Calculated properties

TaNbRu2Cu4 (Pmm2) (-1% uniaxial strain along [001]) was studied in r2SCAN, where its unit-cell parameter a equals 3.664 Å, its lattice constant b equals 3.910 Å, its unit-cell parameter c equals 7.603 Å, its calculated density equals 11.13 g/cm³, its mean NN distance equals 2.593 Å and its d_min(Ta–first shell) equals 2.534 Å.
Ag3AuCd2O8 (P-1) (-2.4% biaxial strain in the (010) plane) was studied in r2SCAN, where its largest Ag–ligand distance in the first coordination shell equals 2.014 Å and its strain perpendicular to the (010) plane equals 2.552 %.
Pb2MgGeS4 (Pmm2) was studied in MS2, where its computed direct band gap equals 0.200 eV.
Within DD-RSH-CAM, antiperovskite Li3SeH (+1% biaxial strain in the (111) plane, other dimensions held) is found to have a computed bandgap of 5.0 eV.
Within r2SCAN, Ca3LuNP2 (Immm) is found to have a θD from elastic constants of 431.0 K.
Within SevenNet-l3i5+D3(BJ) (machine-learned potential), Ga5Al3Se5S3 (P3m1) (remark: without LO-TO splitting) is found to have a highest optical phonon frequency at Γ of 520 cm-1.
Sc3Ag3VSe8 (R-3m) was studied in HSE06, where its magnetic moment per atom equals 0.1 Bohr magnetons per atom.
Within PBEsol, Li3AgLu4Se8 (P-3m1) is found to have a formation energy per atom of -1.5 eV per atom.
KLuTe2 (R-3m) was studied in r2SCAN, where its lowest optical phonon frequency at Γ (imaginary shown as negative) equals 87.35 cm-1.
RuAgF6 (P-31c) (at 20 GPa) was studied in LDA, where its magnetic moment per atom equals 0.4 Bohr magnetons per atom.
LiCuPb2Cl6 (R3) was studied in LDA (remark: doubtful: it relaxed to a cell whose proportions differ from the given one's by over 8%), where its formation energy per atom equals -1.3 eV per atom.
Measurements on C22F14 (P21/c) find an optical gap of 1.78 eV (film, spectroscopic ellipsometry). C22F14 (C2/m) (at 4 GPa) was studied in DD-r2SCANH, where its computed bandgap equals 3.9 eV.
Within TASK, Ga4SbBi3 (P-43m) is found to have a density of states within about 0.2 eV of the Fermi energy of 0.014 states/eV per atom.
CoPtCuAl6 (P4mm) was studied in MACE-MPA-0 (machine-learned potential), where its volume per atom equals 16 Å³/atom.
Ba2MnB2O6 (C2/m) (spins alternating (110) planes) was studied in LDA+U (remark: doubtful: it includes the strain energy of another functional's geometry), where its total energy relative to the ferromagnetically initialized calculation equals -6.62 meV per Mn atom.
Within r2SCAN, ZrSnSe2S2 (P-4) (+0.8% biaxial strain in the (110) plane) is found to have a computed direct band gap of 1.414 eV.